## Mn2GeBr6 (C2/m, no. 12), Fe_{Mn}, substitution level 1/8
r2SCAN+rVV10 results
a-axis length: 16.79 Å
lattice parameter b: 3.876 Å
unit cell dimension c: 7.762 Å
average bond length at the dopant site (6 nearest neighbors): 2.640 Å
volume change per atom: -0.410 %

## antifluorite sodium selenide
r²SCAN results
a-axis length: 6.767 Å
observed: a = 6.799 Å (C1)

## Sc3Ir2Ga4 (C2/m)
r²SCAN results
a-axis length: 9.890 Å
lattice parameter b: 4.404 Å
unit cell dimension c: 8.050 Å
mass density: 8.653 g/cm^3
mean nearest-neighbour distance: 2.616 Å
β (conventional cell): 119.1 deg

## Ge3Si (R3m), Al substituting for Ge (site 1 of 6), 1 in 24
r²SCAN results
a-axis length: 3.964 Å
unit cell dimension c: 39.01 Å
average bond length at the dopant site (4 nearest neighbors): 2.442 Å
volume change per atom: 0.315 %

## Ti6CN5 (P-3m1, no. 164), B_{N} (site 3 of 3), substitution level 1/20
r²SCAN results
a-axis length: 3.011 Å
unit cell dimension c: 14.75 Å
average bond length at the dopant site (6 nearest neighbors): 2.134 Å
volume change per atom: 0.716 %

## Co6Al5Ge (Cmmm), Cu substituting for Co (14-fold site), 8.33% Cu
r²SCAN results
a-axis length: 4.037 Å
lattice parameter b: 12.09 Å
unit cell dimension c: 5.697 Å
average bond length at the dopant site (14 nearest neighbors): 2.655 Å
volume change per atom: 1.735 %

## BaIr2Ga9 (P6/mmm, no. 191), Ru_{Ir}, substitution level 1/4
r²SCAN results
a-axis length: 8.162 Å
unit cell dimension c: 3.979 Å
average bond length at the dopant site (3 nearest neighbors): 2.344 Å
volume change per atom: -0.403 %

## SrAgTeF (P4/nmm, no. 129)
r²SCAN results
a-axis length: 4.333 Å
unit cell dimension c: 9.688 Å
observed: a = 4.34 Å

## Ra2ScWO6 (Fm-3m, no. 225)
r²SCAN results
a-axis length: 8.284 Å

## SrAl2Se4 (Cccm, no. 66), Sn_{Al}, substitution level 1/16
r²SCAN results
a-axis length: 6.288 Å
lattice parameter b: 11.03 Å
unit cell dimension c: 11.07 Å
average bond length at the dopant site (4 nearest neighbors): 2.680 Å
volume change per atom: 1.119 %

## Ti4Ir7Si6 (Im-3m, no. 229), vanadium substitutional on Ti, substitution level 1/8
PBEsol results
a-axis length: 7.844 Å
average bond length at the dopant site (12 nearest neighbors): 2.782 Å
volume change per atom: -0.206 %

## Ag4CuIn (P3m1, no. 156)
r²SCAN results
a-axis length: 2.972 Å
unit cell dimension c: 13.62 Å

## MgScRhPt (F-43m, no. 216)
r²SCAN results
a-axis length: 6.350 Å

## purple plague (AuAl2), Ge_{Au}, substitution level 1/8
r²SCAN results
a-axis length: 6.008 Å
average bond length at the dopant site (8 nearest neighbors): 2.692 Å
volume change per atom: 0.127 %

## ScIn6AlN8 (C2/m)
r²SCAN results
a-axis length: 21.19 Å
lattice parameter b: 3.232 Å
unit cell dimension c: 5.597 Å

## Pb3Cu2In2 (P2/m, no. 10)
PBEsol results
a-axis length: 3.355 Å
lattice parameter b: 3.255 Å
unit cell dimension c: 15.02 Å
mass density: 9.972 g/cm^3
mean nearest-neighbour distance: 2.984 Å
mean bond length at the Pb site for 4-fold coordination: 2.935 Å

## Ti3VO6 (Pm, no. 6)
PBEsol results
a-axis length: 4.861 Å
lattice parameter b: 2.901 Å
unit cell dimension c: 7.628 Å

## Sr2Ir2GaSi (P4mm, no. 99)
r²SCAN results
a-axis length: 4.242 Å
unit cell dimension c: 7.743 Å

## SrCuSi3 (I4mm), As substituting for Si (5-fold site), 1 in 27
r²SCAN results
a-axis length: 4.284 Å
unit cell dimension c: 9.828 Å
average bond length at the dopant site (5 nearest neighbors): 2.610 Å
volume change per atom: 0.695 %

## niobium monoxide (NbO) (Pm-3m, no. 221), In_{Nb}, substitution level 1/12
r²SCAN results
a-axis length: 4.245 Å
average bond length at the dopant site (4 nearest neighbors): 2.261 Å
volume change per atom: 1.968 %

## MgRhZn (I4mm, no. 107), Ga_{Zn}, substitution level 1/9
r²SCAN results
a-axis length: 3.117 Å
unit cell dimension c: 9.239 Å
average bond length at the dopant site (14 nearest neighbors): 2.857 Å
volume change per atom: 0.406 %

## YScSb2, (001)-cut slab, parent-cubic {110} orientation, with a thickness of about 8 Å
PBEsol results
a-axis length: 4.213 Å
lattice parameter b: 5.984 Å
mean nearest-neighbour distance: 2.920 Å
thickness between the outermost atoms: 6.558 Å

## MgPt7 (Fm-3m), Cu substituting for Pt (next to 12 Pt), 1 in 28
r²SCAN results
a-axis length: 7.851 Å
average bond length at the dopant site (12 nearest neighbors): 2.747 Å
volume change per atom: -0.651 %

## thallium cadmium chloride (TlCdCl3) (Imma, no. 74)
HSE06 results
a-axis length: 7.331 Å
lattice parameter b: 10.25 Å
unit cell dimension c: 7.431 Å